{"compound": "TiRhGe", "system": "(11-20) film, about 9 Å thick (on the ordered crystal's own axes)", "method": "PBEsol", "computed bandgap energy [eV]": 0.0}
{"compound": "AgCuS (silver copper sulfide)", "space_group": "Pnma, no. 62", "system": "(100) surface, 15.9-Å-thick slab", "method": "sX-LDA", "computed bandgap energy [eV]": 0.9, "lab value": "bulk AgCuS (room-temperature orthorhombic (beta), Cmc21): band gap 1.25 eV (powder, 300 K, diffuse reflectance)"}
{"compound": "Co2Ni3As2", "system": "film with its surfaces parallel to the (010) planes, around 11 Å in thickness, indices relative to the ordered structure's axes, outermost Co exchanged for Fe", "method": "PBEsol", "computed bandgap energy [eV]": 0.0}
{"compound": "P", "space_group": "P-3m1", "system": "sheet, 1 layer", "method": "HSE06+D3(BJ)", "computed bandgap energy [eV]": 2.8, "lab value": "P (black phosphorus, 3 layers, Cmce): optical gap 0.84 eV (few layers, 3 layers, 300 K, photoluminescence)"}
{"compound": "Ti2NiAl", "space_group": "I4/mmm, no. 139", "method": "HSEsol", "computed bandgap energy [eV]": 0.0}
{"compound": "Ir2Si", "space_group": "Pnma, no. 62", "system": "(010) surface, 4.0-Å-thick slab", "method": "HSE06", "computed bandgap energy [eV]": 0.0}
{"compound": "Zr2Ta3Si4", "space_group": "P21/c, no. 14", "method": "r2SCAN", "computed bandgap energy [eV]": 0.0}
{"compound": "Na4UO5", "space_group": "I4/m", "system": "(001) surface, 6.9 Å film", "method": "r2SCAN", "computed bandgap energy [eV]": 2.0}
{"compound": "ordered In0.25Al0.75P0.5Sb0.5", "space_group": "R3m, no. 160", "method": "HSE06", "computed bandgap energy [eV]": 1.2}
{"compound": "In2GeSTe2", "space_group": "P3m1, no. 156", "system": "(11-20) surface, 6.2-Å-thick slab", "method": "HSE06", "computed bandgap energy [eV]": 0.4}
{"compound": "YNiAlGa", "space_group": "Cmc21", "method": "HSE06", "computed bandgap energy [eV]": 0.0}
{"compound": "ordered Mg0.4Hg0.2Zn0.4Se", "space_group": "R3m, no. 160", "system": "(11-20) surface, 4.1-Å-thick slab", "method": "HSE03", "computed bandgap energy [eV]": 2.8}
{"compound": "ordered CuAlS1.5Te0.5", "space_group": "C2, no. 5", "method": "PBEsol", "computed bandgap energy [eV]": 1.2}
{"compound": "BaGeAs", "space_group": "P-6m2, no. 187", "system": "(11-20) surface, 9.2-Å-thick slab", "method": "r2SCAN", "computed bandgap energy [eV]": 0.0}
{"compound": "Cu2AlGaO4", "space_group": "Imm2", "method": "HSE06", "computed bandgap energy [eV]": 3.0, "lab value": "CuAl0.5Ga0.5O2 (alloy, R-3m): band gap 2.84 eV (optical absorption)"}
{"compound": "Cu2HgIn2S5", "space_group": "Cm, no. 8", "system": "(010) surface, 3.9-Å-thick slab", "method": "HSE06", "computed bandgap energy [eV]": 1.9}
{"compound": "Pt2B", "system": "film with its surfaces parallel to the (10-11) planes, film thickness ~10 Å", "method": "HSE06", "computed bandgap energy [eV]": 0.0}
{"compound": "NaBeP", "space_group": "P-6m2", "system": "(11-20) surface, 3.7 Å film", "method": "HSE12s", "computed bandgap energy [eV]": 1.7}
{"compound": "Ba3Pd2Cu2", "space_group": "C2/m", "system": "(010) surface, 8.7 Å film", "method": "HSE06", "computed bandgap energy [eV]": 0.0}
{"compound": "GaBNP", "space_group": "C2/m", "system": "sheet, 3 layers", "method": "HSE06+D3", "remark": "doubtful: the k-points may have missed a band edge, or a crossing of bands", "computed bandgap energy [eV]": 2.2}
{"compound": "CsAgCdTe2", "space_group": "I-4m2, no. 119", "system": "(100) surface, 9.1-Å-thick slab", "method": "PBEsol", "computed bandgap energy [eV]": 1.2}
{"compound": "BeSnPBi", "space_group": "Cc, no. 9", "method": "SCAN+rVV10", "computed bandgap energy [eV]": 0.0}
{"compound": "ZrRuIrAl", "space_group": "F-43m, no. 216", "system": "(110) surface, 6.6-Å-thick slab", "method": "PBEsol", "computed bandgap energy [eV]": 0.0}
{"compound": "K2CuO2", "space_group": "I4/mmm, no. 139", "system": "(110) surface, 10.9-Å-thick slab", "method": "PBEsol+U", "computed bandgap energy [eV]": 0.0}
{"compound": "rhodium sesquioxide(II)", "method": "HSE06", "computed bandgap energy [eV]": 2.5, "lab value": "Rh2O3 (I, R-3c): band gap 1.4 eV"}
{"compound": "Ga6AlBP4Sb4", "space_group": "Cm, no. 8", "method": "HSE06", "computed bandgap energy [eV]": 0.3}
{"compound": "Cu4ZrS4", "space_group": "I-42m, no. 121", "system": "(001) surface, 5.3-Å-thick slab", "method": "LDA", "computed bandgap energy [eV]": 1.2}
{"compound": "BaCrS2", "space_group": "P4/nmm, no. 129", "method": "PBEsol+DMFT", "computed bandgap energy [eV]": 0.0}
{"compound": "Ti2MoSb", "space_group": "P4/mmm, no. 123", "system": "(110) surface, 9.6-Å-thick slab", "method": "HSE06", "computed bandgap energy [eV]": 0.0}
{"compound": "VIr8", "space_group": "I4/mmm, no. 139", "system": "(100) surface, 8.1-Å-thick slab", "method": "HSE06", "computed bandgap energy [eV]": 0.0}
{"compound": "Cs2TlCl5", "space_group": "I4mm, no. 107", "method": "GW (G0W0 from r2SCAN)", "computed bandgap energy [eV]": 5.0}
{"compound": "cotunnite-type manganese difluoride", "system": "(010) surface, 10.5-Å-thick slab", "method": "LDA", "remark": "not the ground state; doubtful: the cells may differ in a second way, such as a distortion that only some of them made, so their differences needn't come from the stated change", "computed bandgap energy [eV]": 1.2, "lab value": "bulk MnF2 (rutile, P42/mnm): band gap 9.0 eV"}